DFT results

With DFT-r2SCAN, we obtain for LuPt2BeSi in P4/nmm a volume of 16 Å³ per atom. Calculations on VRhGe in Pnma with DFT-r2SCAN yield a volume of 15 Å³ per atom. With r2SCANh, we obtain for Rb2BiTaO6 in Fm-3m a volume of 14 Å³ per atom. With DFT-r2SCAN, we obtain for Ra2SiO4 in C2/m a volume of 18 Å³ per atom. Calculations on Sr5PdZn4 in P-1 with DFT-r2SCAN yield a volume of 30 Å³ per atom. Calculations on SnIr2B2 in Fddd with DFT-PBE yield a volume of 15 Å³ per atom. When Ru3LuB2 (P6/mmm) is measured, the volume is 12.88 Å³/atom (diffraction). Calculations on Ru3LuB2 in P6/mmm with DFT-r2SCAN yield a volume of 13 Å³ per atom. Calculations on Lu2MgSe4 in P4122 with r2SCAN+rVV10 yield a volume of 25 Å³ per atom.